Compound	Symmetry	System	Method	Remark	Result	expt.
body-centered cubic sodium	-	-	PBE+D4	-	density of electronic states g(E) within roughly 0.2 eV on either side of the Fermi level 0.457 states/eV per atom; Fermi velocity averaged over the Fermi surface 10.73 10⁵ m/s; shear modulus (VRH average) 2.73 GPa; isotropic Young's modulus in the Voigt–Reuss–Hill (VRH) scheme 7.37 GPa; c11 8.94 GPa; c12 7.57 GPa	shear modulus 2.52 GPa (bcc), Young's modulus 6.8 GPa (bcc), C11 7 GPa (bcc, single crystal, 298 K), C12 6.47 GPa (single crystal, 300 K)
ZrH2 (zirconium dihydride)	I4/mmm	with the lattice vectors of TiH2	r2SCAN	-	density of electronic states g(E) within roughly 0.2 eV on either side of the Fermi level 0.191 states/eV per atom	-
MnRu	Pm-3m	-	WC	-	density of electronic states g(E) within roughly 0.2 eV on either side of the Fermi level 0.636 states/eV per atom; Fermi velocity averaged over the Fermi surface 5.009 10⁵ m/s; DOS spin polarization near EF 66.08 %; maximum atom-resolved spin moment 2.854 μB	-
L12 MgAg3	Pm-3m	+1% biaxial strain in the (001) plane	PBEsol	-	density of electronic states g(E) within roughly 0.2 eV on either side of the Fermi level 0.287 states/eV per atom; Fermi velocity averaged over the Fermi surface 12.37 10⁵ m/s; E(ε) − E(0) 1.379 meV per atom; average of the two in-plane principal stresses (tension taken as positive) 1.099 GPa	-
Au (gold)	-	-	PBE	-	density of electronic states g(E) within roughly 0.2 eV on either side of the Fermi level 0.294 states/eV per atom; Fermi velocity averaged over the Fermi surface 13.18 10⁵ m/s; shear modulus (VRH average) 18.81 GPa; isotropic Young's modulus in the Voigt–Reuss–Hill (VRH) scheme 54.07 GPa; c11 157.2 GPa; c12 135.3 GPa	shear modulus 27 GPa, Young's modulus 80 GPa, C11 190 GPa (fcc, 298 K), C12 162.98 GPa (single crystal, 296.5 K)
Al3Pt2	P-3m1	16 GPa	revTPSS	-	density of electronic states g(E) within roughly 0.2 eV on either side of the Fermi level 0.165 states/eV per atom	-
Heusler AlPt2Mn	-	with the lattice vectors of MnAu2Al	r2SCAN	-	density of electronic states g(E) within roughly 0.2 eV on either side of the Fermi level 0.433 states/eV per atom; Fermi velocity averaged over the Fermi surface 8.059 10⁵ m/s; DOS spin polarization near EF -15.51 %; maximum atom-resolved spin moment 4.123 μB	-
PbPdO2	Imma	-0.75% uniaxial strain along [001]	PBE	doubtful	density of electronic states g(E) within roughly 0.2 eV on either side of the Fermi level 0.061 states/eV per atom	-
SbAs7	Pm	+1.5% biaxial strain in the (100) plane	LDA	doubtful	density of electronic states g(E) within roughly 0.2 eV on either side of the Fermi level 0.107 states/eV per atom	-
9R lithium metal	R-3m	-	PBEsol	-	density of electronic states g(E) within roughly 0.2 eV on either side of the Fermi level 0.496 states/eV per atom; Fermi velocity averaged over the Fermi surface 7.721 10⁵ m/s; Drude plasma energy ħω_p averaged over directions 6.509 eV; intraband plasma energy for polarisation parallel to the basal plane 6.499 eV; c-axis unscreened plasma energy 6.530 eV; mean ρ0 × λ over crystal directions 9.611 10⁻¹⁶ Ω m²	Li (Im-3m): plasma energy 6.4 eV (Drude fit to optical data), plasma energy 6.4 eV (by fitting optical data)
Co4YCeSi4	C2/m	(001) in-plane biaxial strain of -1%	PBE	doubtful	density of electronic states g(E) within roughly 0.2 eV on either side of the Fermi level 0.889 states/eV per atom	-
GaIrCu2	Fm-3m	-	TPSS	-	density of electronic states g(E) within roughly 0.2 eV on either side of the Fermi level 0.443 states/eV per atom; Fermi velocity averaged over the Fermi surface 6.912 10⁵ m/s	-
IrSrBaO4	I4mm	-	vdW-DF-C09	-	density of electronic states g(E) within roughly 0.2 eV on either side of the Fermi level 0.528 states/eV per atom	-
NiTi5BSi2	Amm2	-	LDA	-	density of electronic states g(E) within roughly 0.2 eV on either side of the Fermi level 0.952 states/eV per atom	-
Cd3AsSb	Cmme	-	PBE	-	density of electronic states g(E) within roughly 0.2 eV on either side of the Fermi level 0.289 states/eV per atom	-
SiGa	I-4m2	-	SCAN	-	density of electronic states g(E) within roughly 0.2 eV on either side of the Fermi level 0.406 states/eV per atom; Fermi velocity averaged over the Fermi surface 12.15 10⁵ m/s	-
Hg3BeO4	I-42m	-	AM05	doubtful	density of electronic states g(E) within roughly 0.2 eV on either side of the Fermi level 0.095 states/eV per atom	-
VLaNaO4	I4mm	applied [001]–[100] shear of +1.8%	LDA	-	density of electronic states g(E) within roughly 0.2 eV on either side of the Fermi level 0.502 states/eV per atom; DOS spin polarization near EF 83.63 %; maximum atom-resolved spin moment 0.650 μB	-
Al2RhRu	Fm-3m	-	PBEsol	-	density of electronic states g(E) within roughly 0.2 eV on either side of the Fermi level 0.289 states/eV per atom; Fermi velocity averaged over the Fermi surface 8.038 10⁵ m/s; energy relative to the P2/m phase -4.64 meV per atom	-
AgMo	Cmmm	(010) in-plane biaxial strain of -1.2%	PBE	-	density of electronic states g(E) within roughly 0.2 eV on either side of the Fermi level 0.706 states/eV per atom; Fermi velocity averaged over the Fermi surface 5.657 10⁵ m/s	-
Al6ZnHg	P4/mmm	(110) in-plane biaxial strain of +2.4%	r2SCAN	-	density of electronic states g(E) within roughly 0.2 eV on either side of the Fermi level 0.343 states/eV per atom; average of the two in-plane principal stresses (tension taken as positive) 2.035 GPa	-
CuSe	P4/nmm	+1.6% biaxial strain in the (001) plane	PBE+SOC	-	density of electronic states g(E) within roughly 0.2 eV on either side of the Fermi level 0.713 states/eV per atom	-
Al4PtCoCu2	Cmmm	(100) in-plane biaxial strain of +1%	PBEsol	-	density of electronic states g(E) within roughly 0.2 eV on either side of the Fermi level 0.359 states/eV per atom; DOS spin polarization near EF -15.42 %; maximum atom-resolved spin moment 0.469 μB; E(ε) − E(0) 0.952 meV per atom; average of the two in-plane principal stresses (tension taken as positive) 1.274 GPa	-
TaS2 (tantalum(IV) sulfide)	P6_3/mmc	with the lattice vectors of TaSe2	PBE	-	density of electronic states g(E) within roughly 0.2 eV on either side of the Fermi level 0.813 states/eV per atom	-